{"compound": "monoclinic SnPtTe4", "space_group": "P2/m, No. 10", "system": "Sb dopant on a Sn site (SbSn), 1/4 substitution", "method": "DFT-r2SCAN", "density of states within about 0.4 eV of the Fermi energy [states/eV per atom]": 0.382}
{"compound": "trigonal MnCoO2", "space_group": "P-3m1, No. 164", "method": "DFT-r2SCAN", "density of states within about 0.4 eV of the Fermi energy [states/eV per atom]": 0.689, "electron spin polarization in an energy window around EF [%]": 31.83, "maximum site-projected spin moment [μ_B]": 3.450}
{"compound": "cubic ordered Ba0.5Sr0.5Cd", "space_group": "Fm-3m, No. 225", "method": "PBE+D3", "density of states within about 0.4 eV of the Fermi energy [states/eV per atom]": 0.774, "frequency of the highest optical mode at Γ in the computed cell [cm-1]": 95.69, "mixing enthalpy with respect to Pm-3m SrCd and Pm-3m BaCd [meV per atom]": 2.829}
{"compound": "NbRu2Al", "space_group": "Fm-3m", "system": "neutral Nb vacancy, 32-atom cell", "method": "SCAN", "density of states within about 0.4 eV of the Fermi energy [states/eV per atom]": 0.417}
{"compound": "HfTiN", "space_group": "Cmmm", "system": "Fe substituting for Ti, 1 in 8", "method": "WC", "density of states within about 0.4 eV of the Fermi energy [states/eV per atom]": 0.537, "electron spin polarization in an energy window around EF [%]": 3.06, "net spin magnetic moment per cell [μ_B]": 1.632, "maximum site-projected spin moment [μ_B]": 1.578}
{"compound": "W2Re2S7Se", "space_group": "Pm", "method": "PBE+D3(BJ)", "density of states within about 0.4 eV of the Fermi energy [states/eV per atom]": 0.390}
{"compound": "orthorhombic Ta2NbSi6", "space_group": "C222, No. 21", "method": "DFT-PBEsol", "density of states within about 0.4 eV of the Fermi energy [states/eV per atom]": 0.314}
{"compound": "trigonal BaGa2H2", "space_group": "P-3m1, No. 164", "system": "F dopant on a H site (FH), 1/12 substitution", "method": "DFT-PBE", "density of states within about 0.4 eV of the Fermi energy [states/eV per atom]": 0.077}
{"compound": "orthorhombic PdSn4", "space_group": "Ccce, No. 68", "method": "SCAN", "density of states within about 0.4 eV of the Fermi energy [states/eV per atom]": 0.364}
{"compound": "tetragonal PdAs2", "space_group": "I4/mmm, No. 139", "method": "TPSS", "density of states within about 0.4 eV of the Fermi energy [states/eV per atom]": 0.405}
{"compound": "HgSiCSe", "system": "sheet, under +1.5% of biaxial strain in its plane", "method": "DFT-PBE", "density of states within about 0.4 eV of the Fermi energy [states/eV per atom]": 0.346}
{"compound": "tetragonal Ni3Fe", "space_group": "I4/mmm, No. 139", "method": "r2SCAN+rVV10", "density of states within about 0.4 eV of the Fermi energy [states/eV per atom]": 0.743, "electron spin polarization in an energy window around EF [%]": -63.05, "maximum site-projected spin moment [μ_B]": 3.083, "experiment": "Ni3Fe (Pm-3m): ordered moment = 2.75 μB (for Fe, neutron diffraction)"}